Simulation summary

* ordered Ta0.5Nb0.5B (space group No. 9): PET-OMat-S (machine-learned potential) bulk modulus B_0 269 GPa
* ordered Hf0.25Ti0.75O2 (space group No. 8), P = 10 GPa: DFT (PBE) conduction-band effective mass 2.25 m_e
* corundum vanadium sesquioxide (space group No. 167), ε_biax = -2% in the (10-10) plane: MACE-MPA-0 (machine-learned potential) volume 10 Å3/atom [experiment: unstrained V2O3 (R-3c): volume 9.86 Å³/atom (diffraction)]
* NbW (space group No. 221): PET-OMat-S (machine-learned potential) volume 17 Å3/atom